PBEsol+D3(BJ) predicts that N (C2/m) (at 1.5 GPa) has a calculated band gap of 6.8 eV. Experimentally, N2 (Pa-3) has an optical gap of 8.5 eV (film, 6 K, VUV absorption). HLE17 gives ZnInGaSe₃Te (P1, no. 1) (+1.2% [100] uniaxial strain) a calculated band gap of 1.6 eV. optPBE-vdW gives MgMnCu4Zn2 (P4/mmm) (+3% biaxial strain in the (100) plane) a calculated band gap of 0.0 eV. DFT (r2SCAN) predicts that Pb2FeBiO6 (Fm-3m) (on the lattice of Ba2FeBiO6) has a calculated band gap of 0.0 eV. GW (G0W0 from r²SCAN) gives Cd₄MgSTe₄ (R3m, no. 160) a calculated band gap of 1.3 eV. HISS predicts that Ni₂AgCu₅ (Pmm2, no. 25) (-2% [100] uniaxial strain) has a calculated band gap of 0.0 eV. DFT-PBEsol gives ZnHfO₃ (R3c, no. 161) a calculated band gap of 3.5 eV. PBEsol+DMFT gives TaWFe₄ (P-3m1, no. 164) a calculated band gap of 0.0 eV. HSE06+D3(BJ) predicts that Nb₂Se₅ (Pmmn, no. 59) has a calculated band gap of 0.8 eV. HISS gives ZrCoGe (Pnma) (-2% uniaxial strain along [010]) a calculated band gap of 0.0 eV. MN12-SX predicts that C₅As₄ (R3c, no. 161) has a calculated band gap of 2.7 eV. r²SCAN+D3(BJ) predicts that Te₃Se₄ (C2/m, no. 12) (pressurized to 1.5 GPa) has a calculated band gap of 0.0 eV.